| Compound | Space group | Case | Method | Remark | Result | experimental value |
|---|---|---|---|---|---|---|
| Hf3Ta5V4 | I4mm, no. 107 | - | HSE06 | - | formation energy 0.10 eV per atom | - |
| ZrSi2C3 | Imm2, no. 44 | - | LDA | - | hole mass (harmonic mean over directions) 0.806 m_e | - |
| TiGeO4 | C2221 | - | PBEsol | - | lattice constant a 7.925 Å; lattice constant b 7.932 Å; lattice constant c 7.814 Å; density 2.495 g/cm³; mean distance to the nearest neighbour 1.752 Å | - |
| wurtzite InN | P6_3mc, no. 186 | biaxially strained by -3% in the (10-10) plane | PBEsol | - | volume 15.0 Å³ per atom | unstrained InN (P63mc): volume = 15.39 Å³/atom (diffraction) |
| Sr2Pt2Si5Ge | Amm2, no. 38 | - | HSE06 | - | formation energy -0.69 eV per atom | - |
| Cd2HgZnTe4 | P-4m2, no. 115 | - | DD-r2SCANH | - | calculated band gap 1.30 eV | - |
| MgLa2InN | P4/mmm, no. 123 | - | r2SCAN | - | density of states within about 0.2 eV of the Fermi level 0.268 states/eV per atom | - |
| K2NaLiZn2Te4 | C222, no. 21 | - | PBEsol+D3 | - | volume 28.1 Å³ per atom | - |
| ZnPbSn2P3Sb | P1, no. 1 | biaxially strained by +1% in the (100) plane | r2SCAN | - | energy relative to the unstrained cell 0.746 meV/atom; mean in-plane stress, positive in tension 0.427 GPa | - |
| Cd2BeSeTe2 | Imm2, no. 44 | - | PBEsol | without LO-TO splitting | highest zone-center phonon 435 cm⁻¹ | - |
| Ni4TiGe3 | Im-3m, no. 229 | - | optB86b-vdW | - | density of states within about 0.2 eV of the Fermi level 0.733 states/eV per atom | - |
| InAl3SbAs3 | P3m1, no. 156 | - | PBEsol | - | elastic constant C13 32.37 GPa; elastic constant C33 127.2 GPa; elastic constant C44 25.51 GPa; Poisson's ratio (Hill average) 0.282; Vickers hardness (empirical estimate) 4.754 GPa; longitudinal speed of sound in a polycrystal 4.863 km/s | - |
| ZnPt5 | C2/m | - | HSE06 | - | calculated band gap 0.00 eV | - |
| AgPbCl3 | Pm, no. 6 | - | PBEsol | - | lattice constant a 5.577 Å; lattice constant b 4.309 Å; lattice constant c 7.122 Å; density 4.392 g/cm³; mean distance to the nearest neighbour 2.650 Å; mean distance from Cl to its nearest neighbour 2.636 Å | - |
| 3R-TaS2 | R3m | +2% biaxial strain in the (0001) plane | optB88-vdW | - | volume 20.5 Å³ per atom | unstrained TaS2 (Fmm2): volume = 35.06 Å³/atom (diffraction) |
| Zn3Al | C2/m, no. 12 | biaxially strained by +2% in the (010) plane | HSE06 | doubtful: the k-mesh, or the interpolation on it, may be too coarse | volume 15.7 Å³ per atom | - |